Simulation summary

| compound | symmetry | system | functional | remark | average volume per atom [A^3/atom] | experiment |
|---|---|---|---|---|---|---|
| HfMo4N4 | I4/m | - | r2SCAN meta-GGA | - | 11.1 | - |
| BaSrZr2O6 | I-42m | - | rigid-ion Morse (force field) | - | 14.5 | - |
| ordered In₀.₂Ga₀.₂Al₀.₆P | R3m, #160 | +2.4% isotropic strain within the (0001) plane | r2SCAN meta-GGA | - | 22.2 | - |
| MgZn₂ | C2/c, #15 | +0.5% isotropic strain within the (001) plane | DFT (PBEsol) | - | 16.1 | unstrained MgZn2 (P63/mmc): volume 16.23 Å³/atom (diffraction) |
| Al₂Ta₅W | P4̄m2, #115 | - | PET-OMat-S (machine-learned potential) | - | 17.3 | - |
| Mo₂S₈Zr | C2/m, #12 | - | r2SCAN+D3(BJ) | - | 22.7 | - |
| C₃MoNTi₃ | R3m, #160 | -2.25% isotropic strain within the (101̄0) plane | GFN1-xTB (tight binding) | - | 9.6 | - |
| CdCoFe₁₄ | Cmmm, #65 | +1.2% isotropic strain within the (001) plane | PET-OMat-S (machine-learned potential) | - | 12.3 | - |
| MgSn₃Sr₂ | Cm, #8 | - | PET-OMat-S (machine-learned potential) | - | 30.8 | - |
| Ga₅Sn₃ | P4/mmm, #123 | - | HSE06 hybrid DFT | doubtful: it relaxed to a cell whose proportions differ from the given one's by over 8% | 22.2 | - |
| Pd₃Si₄Y₂Zn | P4̄m2, #115 | - | HSE06 hybrid DFT | - | 17.0 | - |
| Al₄Ni₇Pd | Pm, #6 | - | HISS | - | 11.5 | - |
| As₂Hf₃Sc | P4̄m2, #115 | - | r2SCAN meta-GGA | - | 18.8 | - |
| CoNb₂ | P3̄m1, #164 | -3% isotropic strain within the (0001) plane | SevenNet-0 (machine-learned potential) | - | 15.5 | - |
| MgTlO6Br | P312 | - | DFT (PBEsol) | - | 11.6 | - |
| Pd3AgCu2Au2 | R3m | - | DFT (PBEsol) | - | 14.7 | - |
| Ti4C3Sb | R-3m | - | PET-OMAD-S (machine-learned potential) | - | 12.2 | - |
| CrHO₃Sr₂ | Immm, #71 | - | HSE12s | not the ground state | 12.6 | - |
| HfCu4Zn | F-43m | - | OFR2 | - | 13.2 | - |
| CaCu₂O₃ | Pmmn, #59 | +0.5% isotropic strain within the (001) plane | MACE-MPA-0 (machine-learned potential) | - | 12.8 | - |
| Mg₃S₂Se₄Zn₃ | Cm, #8 | - | MACE-MPA-0 (machine-learned potential) | - | 24.2 | - |
| Al₅Pt₂Ti | P2/m, #10 | - | HSE06 hybrid DFT | - | 15.1 | - |
| Hf₃NP | Cmcm, #63 | - | SevenNet-l3i5 (machine-learned potential) | - | 15.4 | - |
| SbZn₂Zr | I4̄m2, #119 | - | MS-PBEl | - | 18.4 | - |
| Ag4InSnSb2 | P-4m2 | - | r2SCAN meta-GGA | - | 22.0 | - |
| AgAlS₂ | P3m1, #156 | - | HSE06 hybrid DFT | - | 18.4 | volume 18.14 Å³/atom (diffraction) |
| Nb4Cu | Fmmm | - | r2SCAN meta-GGA | - | 16.8 | - |
| ordered SnSe₁.₂₅Te₀.₇₅ | P3m1, #156 | - | r2SCAN+D3(BJ) | - | 27.0 | - |
| GePb₄S₂Se₃ | R3̄m, #166 | - | HSE12s+SOC | - | 26.5 | - |
| AgC4P3 | Ima2 | - | r2SCAN+D3(BJ) | - | 20.0 | - |
| B₄Cr₂Nb | Immm, #71 | - | r2SCAN meta-GGA | - | 8.7 | - |
| FeGe₂Lu | Cmcm, #63 | -1.5% isotropic strain within the (001) plane | DFT (PBEsol) | - | 16.7 | - |